Computed values

PdNiGe (space group P4/nmm), (100) slab, film 3.6 angstroms in thickness | r2SCAN meta-GGA (remark: doubtful) | electronic DOS in a window of about ±0.2 eV centered on the Fermi energy 0.362 states/eV per atom
ThSb₂ (space group P4/nmm), (100) slab, film 4.4 angstroms in thickness | r²SCAN+rVV10 | electronic DOS in a window of about ±0.2 eV centered on the Fermi energy 0.432 states/eV per atom
Pt₂Pd₃ (space group Immm), (001) slab, film 13.9 angstroms in thickness | SevenNet-l3i5 (machine-learned potential) | surface energy σ 1.28 J m-2
CuAu-type NaBi | DFT (PBE) | a-axis lattice constant 3.454 Å | lattice parameter c 4.870 Å | density 6.629 g cm⁻³ | mean nearest-neighbour distance 3.449 Å | minimum interatomic distance 3.449 Å [expt.: a = 3.46, c = 4.8 Å (powder), density = 6.65 g/cm³ (X-ray)]
InGa2N3 (space group Imm2), (010) surface, 15.0 Å film | rev-vdW-DF2 | ionization potential 6.06 eV
monoclinic InGaO₃ (space group C2/m), (001) slab, film 11.8 angstroms in thickness | DFT (PBEsol) | computed Eg (direct) 0.640 eV [expt.: bulk InGaO3 (β-Ga2O3 type, C2/m): band gap = 3.3 eV (approximate)]
Si₂GeO₆ (space group C2), neutral Cu in an interstitial position, 54-atom host supercell, chemical potentials taken from the elemental phases | r2SCAN meta-GGA (remark: doubtful) | formation energy 4.56 eV
V3Ta2NbC6 (space group P-6) | DFT (PBEsol) | density 8.505 g cm⁻³ | mean nearest-neighbour distance 2.040 Å | a-axis lattice constant 5.142 Å | lattice parameter c 5.796 Å | average distance between Ta and its 6 nearest neighbours 2.204 Å | average distance between Nb and its 6 nearest neighbours 2.144 Å
NaBiF4 (space group R-3m) | SevenNet-0 (machine-learned potential) | E_f -2.52 eV per atom
NaMoO₂ (space group R3̄m), (112̄0) slab, film 4.2 angstroms in thickness | r2SCAN meta-GGA | work function φ 2.22 eV
In2AsSb (space group Cm), (010) surface, 11.4 Å film | PET-OMat-S (machine-learned potential) | surface energy σ 0.23 J m-2
HfZr3N4 (space group P-6m2) | PET-OMAD-S (machine-learned potential) | incompressibility 230 GPa
VTaC2 (space group P4/mmm), neutral V vacancy, 32-atom cell | DFT (PBE) | electronic DOS in a window of about ±0.4 eV centered on the Fermi energy 0.449 states/eV per atom
zinc-blende SiGe (space group F4̄3m), (110) slab, slab thickness 9.9 Å, H-passivated | HSE06 hybrid DFT | ionization potential 4.94 eV
YNbO₄ (space group P2/c), (001) slab, film 7.9 angstroms in thickness | PW91 (remark: doubtful: it includes the strain energy of another functional's geometry) | surface energy σ 0.83 J m-2
Si₂CGe (space group R3m), (112̄0) slab, film 5.2 angstroms in thickness | WC | electronic DOS in a window of about ±0.2 eV centered on the Fermi energy 0.323 states/eV per atom
YScO₃ (space group R3c), (112̄0) slab, film 8.3 angstroms in thickness | DFT-LDA | ionization potential 6.28 eV
Ni₂Si (space group P6̄2m) | DFT (PBEsol) | E_f -0.63 eV per atom [expt.: Ni2Si (anti-PbCl2 type, low-temperature form, Pnma): formation enthalpy = -132 kJ/mol (298 K)]
TaB (space group Cmcm) | r2SCAN meta-GGA | electronic DOS in a window of about ±0.2 eV centered on the Fermi energy 0.200 states/eV per atom | average Fermi velocity 6.616 10⁵ m/s
Mg₂SnGeO₆ (space group R3) | DFT (PBE) | a-axis lattice constant 5.181 Å | lattice parameter c 13.92 Å
InAl₃O₆ (space group R3), Ce substitutional on Al (site 3 of 3), sublattice concentration 1/12 | DFT (PBEsol) | net magnetic moment of the simulation cell (spin only) 0.925 Bohr magnetons | largest single-site spin moment (m_max) 0.732 Bohr magnetons
NiCu₃ (space group Pmmm) | DFT (PBE) | average Fermi velocity 5.014 10⁵ m/s
NiFe (space group P6̄m2), (112̄0) slab, film 7.5 angstroms in thickness | MACE-MPA-0 (machine-learned potential) | surface energy σ 2.56 J m-2
GaAlN₂ (space group R3̄m), neutral Al vacancy, 32-atom host supercell, chemical potentials taken from the elemental phases | PBEsol+D3 (remark: doubtful: it includes the strain energy of another functional's geometry) | formation energy 7.81 eV